formula	symmetry	method	remark	result	measured
hexagonal intermetallic Co2Al5	P63/mmc	optB86b-vdW	-	E_form -0.46 eV/atom	formation enthalpy -0.434 eV/atom (298 K)
Nb2SnC MAX phase	-	BEEF-vdW	-	E_form -0.41 eV/atom	-
CsCl-type TlCl	-	r²SCAN	-	volume per atom 28.3 Å³/atom	volume 29.68 Å³/atom (diffraction)
triclinic Pb2V2O5(SeO3)2	P-1	optB88-vdW	-	lattice parameter along the a axis 6.862 Å; unit cell dimension b 7.210 Å; c-axis length 9.895 Å; lattice angle α 96.75 °; crystallographic angle β 92.94 °; interaxial angle gamma 95.25 °	-
C15 HfV2	-	vdW-DF3-opt2	-	longitudinal elastic wave velocity 4.02 km/s; transverse speed of sound 0.609 km/s; T_Debye 82.1 K	Debye temperature 190 K (calorimetric, low-temperature specific heat)
cubic perovskite KTaO3	-	B3LYP	the highest of several	longitudinal optical phonon frequency at the Γ point 785 1/cm	-
bcc Fe	-	optB88-vdW	-	lattice parameter along the a axis 2.823 Å	a = 2.87 Å (298 K)
orthorhombic CrOCl	Pmmn	r2SCAN+rVV10	-	cohesive energy 4.70 eV/atom	-
beta-AgI	-	GGA-PBE	-	lattice parameter along the a axis 4.685 Å; c-axis length 7.662 Å	a = 4.58, c = 7.49 Å (wurtzite, 93 K)
hexagonal Ta4AlC3 (tantalum aluminum carbide)	P63/mmc	revPBE	-	polycrystalline shear modulus G 148 GPa; polycrystalline Young's modulus E 365 GPa; Poisson's ratio (polycrystalline average) 0.234; elastic stiffness coefficient c11 430 GPa; elastic stiffness coefficient c12 146 GPa; elastic stiffness coefficient c13 138 GPa	shear modulus 132 GPa, Young's modulus 324 GPa (β, 413 MAX phase), Poisson's ratio 0.23 (β)
α-MnAs	P63/mmc	r2SCAN0	-	lattice parameter along the a axis 3.815 Å; c-axis length 5.978 Å	a = 3.724, c = 5.706 Å (α, NiAs type)
monoclinic Nb3Se5Cl7	P21/m	r2SCAN+rVV10	-	E_form -1.24 eV/atom	-
K3Cu3Th2S7	Cmcm	HSE06+D3	-	computed direct band gap 2.36 eV	optical gap 2.49 eV (at an unstated temperature, by optical spectroscopy)
monoclinic In4(P2S6)3	P21/c	GGA-PBE	-	computed direct band gap 1.44 eV	-
BaZnOS	Cmcm	BLYP	-	volume per atom 21.1 Å³/atom	volume 19.47 Å³/atom (240 K, diffraction)
beta-pyrochlore RbOs2O6	-	vdW-DF3-opt2	-	E_form -1.37 eV/atom	-
alpha-NaFeO2-type KBiSe2	-	r2SCANh	-	computed band gap 1.89 eV	band gap 1.09 eV (powder, diffuse reflectance)
monoclinic AlBr3 (aluminum bromide)	P21/c	PET-OMATPES (a learned potential that was trained on r2SCAN), at its own relaxed structure and not DFT's	-	volume per atom 34.5 Å³/atom	volume 33.86 Å³/atom (diffraction)
dwornikite (NiSO4·H2O)	-	HSE	-	volume per atom 9.7 Å³/atom	volume 9.53 Å³/atom (diffraction)
PbHfO3	Pbam	revTPSS	-	lattice parameter along the a axis 5.857 Å; unit cell dimension b 11.742 Å; c-axis length 8.189 Å	a = 5.84, b = 11.706, c = 8.175 Å (diffraction, on the paper's own axes)
hexagonal Bi3(TeO6)(BO3)	P63	BEEF-vdW	-	volume per atom 14.8 Å³/atom	volume 13.97 Å³/atom (293 K, diffraction)
monoclinic Cs2CO3	P21/c	GGA-PBEsol	-	E_form -1.81 eV/atom	formation enthalpy -1.933 eV/atom (298 K)
L10 FePt	-	r²SCAN	-	Fe spin moment 3.29 μB; Pt spin moment 0.40 μB	ordered moment 2.8 μB (for Fe, by neutron diffraction, on a bulk sample)
AuIn2	Fm-3m	r2SCAN0	-	polycrystalline shear modulus G 26.1 GPa; polycrystalline Young's modulus E 70.2 GPa; Poisson's ratio (polycrystalline average) 0.342; elastic stiffness coefficient c11 101 GPa; elastic stiffness coefficient c12 60.3 GPa; elastic stiffness coefficient c13 60.3 GPa	-